We ran PBEsol on AgLa2Ba in No. 99 and found that its mean ρ_0 × λ over crystal directions is 15.84 10⁻¹⁶ Ω m², its basal-plane resistivity scaling figure of merit (ρ_0λ) is 15.35 10⁻¹⁶ Ω m², its ρ_0 × λ (∥ c) is 16.91 10⁻¹⁶ Ω m², its Poisson's ratio (Hill) is 0.258, its longitudinal sound velocity v_l (polycrystalline) is 2.620 km/s and its transverse elastic wave velocity in the polycrystal is 1.497 km/s.
We ran PBEsol on Mo2V in No. 164 and found that its mean ρ_0 × λ over crystal directions is 7.237 10⁻¹⁶ Ω m², its basal-plane resistivity scaling figure of merit (ρ_0λ) is 7.850 10⁻¹⁶ Ω m², its ρ_0 × λ (∥ c) is 6.260 10⁻¹⁶ Ω m², its Poisson's ratio (Hill) is 0.322, its longitudinal sound velocity v_l (polycrystalline) is 6.512 km/s and its transverse elastic wave velocity in the polycrystal is 3.338 km/s.
We ran PBEsol on W3Hf in No. 123 and found that its mean ρ_0 × λ over crystal directions is 6.442 10⁻¹⁶ Ω m², its basal-plane resistivity scaling figure of merit (ρ_0λ) is 6.185 10⁻¹⁶ Ω m², its ρ_0 × λ (∥ c) is 7.026 10⁻¹⁶ Ω m², its Poisson's ratio (Hill) is 0.357, its longitudinal sound velocity v_l (polycrystalline) is 4.423 km/s and its transverse elastic wave velocity in the polycrystal is 2.087 km/s.
We ran PBEsol on LaLuPS in R3m and found that its mean ρ_0 × λ over crystal directions is 16.88 10⁻¹⁶ Ω m², its basal-plane resistivity scaling figure of merit (ρ_0λ) is 17.54 10⁻¹⁶ Ω m², its ρ_0 × λ (∥ c) is 15.71 10⁻¹⁶ Ω m², its Poisson's ratio (Hill) is 0.250, its longitudinal sound velocity v_l (polycrystalline) is 4.843 km/s and its transverse elastic wave velocity in the polycrystal is 2.795 km/s.
When CuZr2Mg in No. 99 is calculated with PBEsol, the mean ρ_0 × λ over crystal directions is 14.67 10⁻¹⁶ Ω m², the basal-plane resistivity scaling figure of merit (ρ_0λ) is 13.50 10⁻¹⁶ Ω m², the ρ_0 × λ (∥ c) is 17.76 10⁻¹⁶ Ω m², the Poisson's ratio (Hill) is 0.290, the longitudinal sound velocity v_l (polycrystalline) is 4.686 km/s and the transverse elastic wave velocity in the polycrystal is 2.550 km/s.
We ran PBEsol on ZrPtSi2 in R-3m and found that its mean ρ_0 × λ over crystal directions is 22.14 10⁻¹⁶ Ω m², its basal-plane resistivity scaling figure of merit (ρ_0λ) is 23.74 10⁻¹⁶ Ω m², its ρ_0 × λ (∥ c) is 19.50 10⁻¹⁶ Ω m², its Poisson's ratio (Hill) is 0.335, its longitudinal sound velocity v_l (polycrystalline) is 5.228 km/s and its transverse elastic wave velocity in the polycrystal is 2.607 km/s.
When ZnNiAgLa in No. 160 is calculated with PBEsol, the mean ρ_0 × λ over crystal directions is 13.09 10⁻¹⁶ Ω m², the basal-plane resistivity scaling figure of merit (ρ_0λ) is 10.66 10⁻¹⁶ Ω m², the ρ_0 × λ (∥ c) is 23.98 10⁻¹⁶ Ω m², the Poisson's ratio (Hill) is 0.350, the longitudinal sound velocity v_l (polycrystalline) is 3.871 km/s and the transverse elastic wave velocity in the polycrystal is 1.858 km/s.
Experimentally, AgSrSb (P63/mmc) has a longitudinal speed of sound of 3.803 km/s (polycrystal, 295 K, ultrasonic pulse) and a transverse speed of sound of 2.236 km/s (polycrystal, 295 K, ultrasonic pulse). When AgSrSb in No. 187 is calculated with PBEsol, the mean ρ_0 × λ over crystal directions is 64.21 10⁻¹⁶ Ω m², the basal-plane resistivity scaling figure of merit (ρ_0λ) is 59.28 10⁻¹⁶ Ω m², the ρ_0 × λ (∥ c) is 77.05 10⁻¹⁶ Ω m², the Poisson's ratio (Hill) is 0.273, the longitudinal sound velocity v_l (polycrystalline) is 3.660 km/s and the transverse elastic wave velocity in the polycrystal is 2.046 km/s.
We ran PBEsol on CuMgSr2 in No. 99 and found that its mean ρ_0 × λ over crystal directions is 19.91 10⁻¹⁶ Ω m², its basal-plane resistivity scaling figure of merit (ρ_0λ) is 22.28 10⁻¹⁶ Ω m², its ρ_0 × λ (∥ c) is 16.41 10⁻¹⁶ Ω m², its Poisson's ratio (Hill) is 0.255, its longitudinal sound velocity v_l (polycrystalline) is 3.460 km/s and its transverse elastic wave velocity in the polycrystal is 1.984 km/s.
When IrHf2 in No. 139 is calculated with PBEsol, the mean ρ_0 × λ over crystal directions is 12.98 10⁻¹⁶ Ω m², the basal-plane resistivity scaling figure of merit (ρ_0λ) is 14.43 10⁻¹⁶ Ω m², the ρ_0 × λ (∥ c) is 10.82 10⁻¹⁶ Ω m², the Poisson's ratio (Hill) is 0.346, the longitudinal sound velocity v_l (polycrystalline) is 3.912 km/s and the transverse elastic wave velocity in the polycrystal is 1.898 km/s.
When SnZrHf in No. 107 is calculated with PBEsol, the mean ρ_0 × λ over crystal directions is 29.16 10⁻¹⁶ Ω m², the basal-plane resistivity scaling figure of merit (ρ_0λ) is 39.28 10⁻¹⁶ Ω m², the ρ_0 × λ (∥ c) is 19.25 10⁻¹⁶ Ω m² and the Poisson's ratio (Hill) is 0.313.
We ran PBEsol on AlRh2Nb in No. 123 and found that its mean ρ_0 × λ over crystal directions is 8.247 10⁻¹⁶ Ω m², its basal-plane resistivity scaling figure of merit (ρ_0λ) is 8.216 10⁻¹⁶ Ω m², its ρ_0 × λ (∥ c) is 8.311 10⁻¹⁶ Ω m², its Poisson's ratio (Hill) is 0.287, its longitudinal sound velocity v_l (polycrystalline) is 6.335 km/s and its transverse elastic wave velocity in the polycrystal is 3.462 km/s.